DFT results

hexagonal CeSn (P6<sub>3</sub>/mmc) was studied in DFT-HSE06 (remark: doubtful: the cells may be in different spin or electronic states, so their differences needn't come from the stated change), where its ΔE relative to I41/amd equals 357.0 meV per atom. When FeS (P-62c) at ambient pressure is measured, the volume is 15.10 Å³/atom (diffraction). Within DFT (LDA), hexagonal FeS (P-6m2) (at 3 GPa) (remark: not the ground state) is found to have a V/N of 11.9 Å3/atom. Within rSCAN, orthorhombic Cs<sub>2</sub>Cu<sub>2</sub>HfTe<sub>4</sub> (C222) is found to have a conduction-band effective mass of 0.67 m_0. cubic Mg<sub>7</sub>Sn (Fm-3m) (+1% biaxial strain in the (001) plane) was studied in DFT-HSE06, where its calculated electronic band gap equals 0.00 eV. Within MS0, Sn2SeTe (Cm) (-1% uniaxial strain along [100]) is found to have a conduction-band effective mass of 0.16 m_0. Within SevenNet-0 (machine-learned potential), rhombohedral S<sub>3</sub>SeSn<sub>7</sub>Te<sub>3</sub> (R3m) is found to have an elastic constant C<sub>44</sub> of 16.20 GPa, a Poisson's ratio (Voigt–Reuss–Hill average) of 0.331, a longitudinal sound speed in the polycrystalline material of 2.955 km/s, a v<sub>t</sub> (polycrystal) of 1.484 km/s and a Debye temperature from elastic wave velocities of 161.1 K. Within revTPSS, monoclinic S<sub>5</sub>Sn<sub>6</sub> (C2/m) is found to have a V/N of 23.8 Å3/atom. Within DFT-PBEsol, Sn2Cd2S3Se (P4/mmm) is found to have a V/N of 22.3 Å3/atom. hexagonal AgBa<sub>2</sub>CuSb<sub>2</sub> (P-6m2) (-2% uniaxial strain along [11-20]) was studied in DFT-PBEsol, where its total energy per atom referenced to zero strain equals 3.323 meV per atom and its σ<sub>uniaxial</sub> (tensile > 0) equals -1.726 GPa. As measured, unstrained Al2O4Zn (gahnite, Fd-3m) has a density of 4.55 g/cm³ (given as specific gravity). Within DFT-HSE06, Al<sub>2</sub>O<sub>4</sub>Zn spinel (-1% uniaxial strain along [110]) is found to have a density ρ of 4.624 g/cm^3, an average nearest-neighbor distance of 1.913 angstrom, a shortest O nearest-neighbour distance of 1.905 angstrom, a longest O–X distance (X = first-shell neighbor) of 1.952 angstrom and an avg. transverse strain ε<sub>T</sub> of 0.268 %. Within SevenNet-0 (machine-learned potential), Cu3InSn3Bi (Pmm2) (at 3 GPa) is found to have a V/N of 21.9 Å3/atom. Zr2TaTe6 (C2/m) was studied in r2SCAN+rVV10, where its density of states within about 0.2 eV of the Fermi energy equals 0.429 states/eV per atom. Within EV93, orthorhombic BaNb<sub>2</sub>O<sub>6</sub> (Pmma) (+1.6% biaxial strain in the (010) plane) (remark: doubtful) is found to have a hole conductivity effective mass (directional harmonic mean) of 2.410 m_0. orthorhombic Ag<sub>2</sub>BaO<sub>3</sub>SeSi (Cmm2) was studied in DFT-r2SCAN, where its E<sub>f</sub> equals -1.69 eV per atom. rhombohedral C<sub>3</sub>W<sub>4</sub> (R-3m) was studied in DFT-r2SCAN, where its density of states within about 0.2 eV of the Fermi energy equals 0.456 states/eV per atom, its modulus of rigidity (Hill average) equals 140.6 GPa, its aggregate Young's modulus Y (VRH) equals 369.9 GPa, its elastic constant C<sub>11</sub> equals 505.4 GPa, its elastic constant C<sub>12</sub> equals 164.7 GPa and its elastic constant C<sub>13</sub> equals 292.6 GPa. Within GFN1-xTB (tight binding), GeSi13 (Cm) (at 1 GPa) is found to have a hole conductivity effective mass (directional harmonic mean) of 0.286 m_0. Within PET-OMat-S (machine-learned potential), La5PSb4 (I4/mmm) is found to have a V/N of 33.7 Å3/atom. Within DFT-PBEsol, orthorhombic Al<sub>5</sub>Sb<sub>3</sub>Se<sub>3</sub> (Pmm2) (+2.4% uniaxial strain along [010]) is found to have a V/N of 28.5 Å3/atom. Within PET-MAD-S 1.6 (machine-learned potential), tetragonal Ag<sub>2</sub>BeSe<sub>4</sub>Sn (I-42m) is found to have a minimum optical phonon frequency ω<sub>min</sub> at the Γ point (imaginary modes negative) of 46.72 1/cm. Within DFT-HSE06, cubic AlCaIrZr (F-43m) is found to have a calculated electronic band gap of 1.75 eV. Within AM05+U+SOC, NdCuSi (P4/nmm) is found to have a density of states within about 0.2 eV of the Fermi energy of 0.543 states/eV per atom, a maximum site-projected spin moment of 2.916 Bohr magnetons and a largest single-atom μ<sub>orb</sub> (magnitude) of 3.253 Bohr magnetons. Within DFT-r2SCAN, cubic CrIrMn<sub>2</sub> (Fm-3m) (remark: doubtful: the run may have ended in a false, metastable or unconverged electronic or spin state) is found to have a net spin moment of 2.78 Bohr magnetons per atom. tetragonal AsIn<sub>2</sub>LiS<sub>2</sub> (I-4m2) was studied in mBEEF, where its conduction-band effective mass equals 0.16 m_0. tetragonal AgCu (P4/mmm) was studied in r2SCAN+D3(BJ), where its density of states within about 0.2 eV of the Fermi energy equals 0.280 states/eV per atom and its average electron speed at the Fermi level equals 10.42 10⁵ m/s. hexagonal perovskite barium nickelate (ε_biax = +2% in the (11-20) plane) was studied in DFT-r2SCAN (remark: doubtful), where its conduction-band effective mass equals 1.50 m_0. In the lab, Al6Mn (Cmcm) shows a band gap of 0 eV (metallic, no gap). Within DFT-PBEsol, orthorhombic Al<sub>6</sub>Mn (Cmcm) is found to have a calculated electronic band gap of 0.00 eV. rhombohedral Cd<sub>4</sub>PbTe<sub>5</sub> (R-3m) (at 1.5 GPa) was studied in DFT-r2SCAN, where its relative volume change equals -2.718 %. Within DFT-HSE06, trigonal Al<sub>3</sub>O<sub>2</sub>SY<sub>9</sub> (P-3m1) is found to have a density of states within about 0.4 eV of the Fermi energy of 0.551 states/eV per atom. trigonal LuN<sub>2</sub>Y (P-3m1) (at 4 GPa) was studied in DFT-r2SCAN, where its optical absorption threshold at 10 per micron equals 1.195 eV, its power reflection coefficient at 589 nm equals 25.94 %, its index of refraction n for 589 nm light equals 2.813, its index of refraction n for 193 nm light equals 2.462 and its k (193 nm) equals 1.030. orthorhombic K<sub>2</sub>S<sub>3</sub> (Cmc2<sub>1</sub>) was studied in DFT-r2SCAN, where its calculated lowest direct bandgap equals 1.646 eV. Bi2S3 (R-3m) was studied in DFT-r2SCAN (remark: doubtful: the average over energy may be far from the value at the Fermi level itself, and can even change the other way), where its density of states within about 0.2 eV of the Fermi energy equals 0.172 states/eV per atom. tetragonal FeMn<sub>3</sub>Pd<sub>2</sub> (P4/mmm) was studied in DFT-PBEsol, where its density of states within about 0.2 eV of the Fermi energy equals 0.780 states/eV per atom, its DOS spin polarization near E<sub>F</sub> equals 18.90 %, its maximum site-projected spin moment equals 3.765 Bohr magnetons, its magnetocrystalline anisotropy K per atom (K > 0 for an easy axis) equals 0.030 meV per atom, its magnetocrystalline anisotropy energy per unit volume (positive values favor an easy axis) equals 0.370 MJ/m³ and its μ<sub>orb</sub> of the most magnetic element equals 0.014 Bohr magnetons.